vdW-DF2 run on GaIn2P3 (Cm), neutral Ga vacancy (site 1 of 2), 36-atom cell finished: calculated widest band gap in the vicinity of the Fermi level = 0.688 eV, calculated HOMO-LUMO gap = 0.000 eV
HSEsol run on BaCaTe3Zn (Cmcm) finished: calculated widest band gap in the vicinity of the Fermi level = 2.043 eV, calculated HOMO-LUMO gap = 2.043 eV
DFT-LDA run on monoclinic Cu2S3Si, Bi at the Si position, 1 in 6 finished: calculated widest band gap in the vicinity of the Fermi level = 1.110 eV, calculated HOMO-LUMO gap = 0.000 eV; vs measured: undoped Cu2S3Si (Cc): band gap = 2.56 eV (powder)
HSE run on pyrite-type palladium pernitride (remark: doubtful: the k-points may have missed a band edge, or a crossing of bands) finished: calculated widest band gap in the vicinity of the Fermi level = 0.901 eV, calculated HOMO-LUMO gap = 0.901 eV
DD-r²SCANH run on Li2PbGeCl6 (R3) finished: calculated widest band gap in the vicinity of the Fermi level = 5.962 eV, calculated HOMO-LUMO gap = 5.962 eV
rSCAN run on antimony selenide (Sb2Se3) (P21/m), P at the Se position (site 3 of 3), 1 in 24 (remark: doubtful: the cells may differ in a second way, such as a distortion that only some of them made, so their differences needn't come from the stated change) finished: calculated widest band gap in the vicinity of the Fermi level = 0.625 eV; vs measured: undoped Sb2Se3 (Pnma): band gap = 1.15 eV
HSE run on Rb2TaSCl5 (I4mm), Sb substituting for S, 1 in 4 finished: calculated widest band gap in the vicinity of the Fermi level = 1.211 eV, calculated HOMO-LUMO gap = 0.918 eV, net spin magnetic moment per cell = 1 μB, maximum atom-resolved spin moment = 0.534 μB
HISS run on CsF6GaSn (P1), neutral F vacancy (site 1 of 6), 27-atom cell finished: calculated widest band gap in the vicinity of the Fermi level = 2.141 eV, calculated HOMO-LUMO gap = 2.029 eV, net spin magnetic moment per cell = 1 μB
HSEsol run on BrLuS (Pmmn) finished: calculated widest band gap in the vicinity of the Fermi level = 3.694 eV, calculated HOMO-LUMO gap = 3.694 eV
GGA-PBEsol run on CdIn2GeO6 (R3), neutral In-on-Ge antisite, 40-atom cell finished: calculated widest band gap in the vicinity of the Fermi level = 1.089 eV, calculated HOMO-LUMO gap = 0.000 eV
HSE06+D3 run on H6CdI2C2N2O2 (P-1), neutral Ar interstitial, 30-atom cell finished: calculated widest band gap in the vicinity of the Fermi level = 4.174 eV, calculated HOMO-LUMO gap = 4.174 eV
DD-RSH-CAM run on AlIn2PSb2 (Cm), neutral P on the Al site (next to 2 P and 2 Sb), 36-atom cell finished: calculated widest band gap in the vicinity of the Fermi level = 0.778 eV, calculated HOMO-LUMO gap = 0.778 eV
PBE0 run on Na2O6Si2Zn (Fdd2) finished: calculated widest band gap in the vicinity of the Fermi level = 6.616 eV, calculated HOMO-LUMO gap = 6.616 eV
r²SCAN+D3(BJ)-ATM run on AlGa7Se6Te2 (P3m1), Cd at the Ga position (site 3 of 7), 1 in 28 (remark: doubtful: the moment doesn't fit the electron count, so bands are partly filled on this k-mesh) finished: calculated widest band gap in the vicinity of the Fermi level = 0.753 eV, calculated HOMO-LUMO gap = 0.000 eV
GGA-PBEsol run on Cd8Se5Te3 (Pm) finished: calculated widest band gap in the vicinity of the Fermi level = 0.257 eV, calculated HOMO-LUMO gap = 0.257 eV
HSE run on TlSe-type GaInTe2, S at the Te position, 6.25% S finished: calculated widest band gap in the vicinity of the Fermi level = 0.210 eV, calculated HOMO-LUMO gap = 0.210 eV